First-principles data

| formula | symmetry | system | method | result | measured |
|---|---|---|---|---|---|
| rock-salt PbSe | - | - | rev-vdW-DF2 | a-axis lattice constant 6.169 Å; calculated density 8.095 g/cm^3; ⟨d_NN⟩ 3.085 Å | a = 6.14 Å (cubic), density = 8.15 g/cm³ (cubic) |
| tetragonal Si2CGe | P-4m2, #115 | - | PBE+D3(BJ) | frequency of the lowest Γ-point optical mode (negative values denote imaginary frequencies) 142.3 1/cm | - |
| orthorhombic Mn5Co4Fe3 | Pmmm, #47 | - | MACE-MPA-0 (machine-learned potential) | cell volume per atom 11.0 Å3/atom | - |
| hexagonal TiC | P63/mmc, #194 | - | DFT-LDA | DOS near E_F (about ±0.2 eV) 0.125 states/eV per atom; energy relative to the rock-salt phase 319.5 meV atom⁻¹ | - |
| cuprite (Cu2O) | - | at 6 GPa | rigid-ion Morse (force field) | cell volume per atom 12.4 Å3/atom | Cu2O (Pn-3m) at ambient pressure: volume = 12.96 Å³/atom (diffraction) |
| monoclinic SnPdAg2 | Pm, #6 | -1% biaxial strain in the (100) plane | DFT (PBE) | cell volume per atom 18.2 Å3/atom | - |
| tetragonal CoSi2 | I4/mmm, #139 | at 4 GPa | GFN1-xTB (tight binding) | enthalpy relative to the P-3m1 phase 100.2 meV atom⁻¹ | - |
| monoclinic Fe3Ru3Nd2Si4 | P2/m, #10 | - | PET-OMat-S (machine-learned potential) | polycrystalline shear modulus in the Voigt-Reuss-Hill approximation 74.65 GPa; polycrystalline Young's modulus (Hill) 190.7 GPa | - |